## magnesium dimolybdate in C2/c, monoclinic
r²SCAN+U results
volume per atom: 20.7 Å^3/atom
lab value: MgMo2O7 (P21/c): volume 15.68 Å³/atom (diffraction)

## Si17C18 in Cm, monoclinic
a fit to the RPA's screening (on r²SCAN's bands) results
screening wavenumber: 1.42 Å⁻¹

## calcium selenide in P63/mmc, hexagonal
DFT-HSE06 results
calculated min. direct gap: 3.52 eV
lab value: CaSe (phase not stated): smallest direct gap 4.9 eV (2 K, at X)

## Sn3Os4Ru4W12Ta4Ti3 in Cmmm, orthorhombic
r²SCAN, with independent particles results
imaginary part of the film's refractive index at 248 nm: 2.92
n_film(248 nm): 2.74

## Ga2Si2O7 in C2/c, monoclinic, temperature: 300
DFT-r2SCAN results
average LTC at room temperature excluding isotope scattering, from r2SCAN Boltzmann transport calculations: 12.47 W/(m K)
fractional four-phonon contribution to the inverse lifetime of heat-carrying phonons at room temperature from Boltzmann transport theory at the r2SCAN level: 9.7 %
phonon mean-free-path at a normalised accumulated thermal conductivity of 0.5 at room temperature (Peierls–Boltzmann equation, r²SCAN): 106.1 nm

## SrNb2Si4O14 in Pc
DFT-HSE06 results
calculated min. direct gap: 5.40 eV

## BiRbCsSb in P212121, orthorhombic
r²SCAN+rVV10 results
modulus of elasticity in shear: 6 GPa
elastic modulus (E): 15 GPa

## Mg3H4O in R-3m, rhombohedral
r²SCAN+rVV10 results
theoretical density: 1.79 g cm⁻³
decomposition energy (negative if stable): 69 meV/atom
atomisation energy per atom: 3.10 eV atom⁻¹

## alpha-iron sesquioxide, gap: own, wavelength: 193, thickness: 500
r²SCAN+U results
calculated energy of the absorption threshold above the fundamental gap: 0.04 eV
calculated Kane energy EP of the lowest direct interband transition: 0.05 eV
n(193 nm): 1.37
optical birefringence at 193 nm: 0.064
lab value: refractive index 2.988 (hematite), size of the birefringence 0.28 (haematite, at 589 nm)

## MgBa2H2O2 in I4/mmm, tetragonal, wavelength: 248, thickness: 2000, diameter: 50, bias: 3, gap: HSE06, bands: semilocal
a photodiode's simulation (drift-diffusion, with HSE06's gap and AMSET on r²SCAN's bands) results
PD bandwidth: 6.64 GHz
photodiode quantum efficiency (QE) at 248 nm: 100 %
bandwidth-efficiency product (BEP): 6.64 GHz
photocurrent density at saturation: 516.8 A/cm²

## W4SiO12 in C2/c, monoclinic, temperature: 300
Boltzmann equation in r²SCAN+U results
remark: without scattering by spins
average lattice thermal conductivity at room temperature (r2SCAN+U): 0.93 W/(m K)
minimum over directions of the lattice thermal conductivity κl at room temperature from Boltzmann transport using r2SCAN with a Hubbard U correction: 0.88 W/(m K)
κL,max/κL,min at room temperature from the r²SCAN+U phonon BTE: 1.13

## Ni3MnTi2Sb3 in C2, monoclinic
DFT-r2SCAN results
remark: the magnetic order is undecided
maximum on-site magnetic moment: 4.09 μ_B
μ_0M_s: 0.36 T
unsigned degree of spin polarisation at EF: 2 %
energy advantage of parallel spin alignment over the best alternative arrangement: 2 meV per magnetic atom